orthorhombic ZrTa2HfN4 (space group Cmmm, #65), at p = 3 GPa by MACE-MPA-0 (machine-learned potential) → volume 11.3 Å³/atom
caesium silver antimony chloride double perovskite (space group Fm-3m, #225), under biaxial strain of -1.5% in the (001) plane by PET-OMat-S (machine-learned potential) → volume 31.5 Å³/atom; vs experiment: unstrained Cs2AgSbCl6 (Fm-3m): volume 30.32 Å³/atom (213 K, diffraction)
wurtzite ZnO (space group P63mc), +1.5% biaxial strain in the (0001) plane by rigid-ion Morse (force field) → volume 11.7 Å³/atom; vs experiment: unstrained ZnO (P63mc): volume 11.90 Å³/atom (293 K, diffraction)
triclinic Ta3WC4 (space group P-1, #2), C2/m site ordering, fraction of unlike pairs = 42% by GGA-PBE → volume 10.9 Å³/atom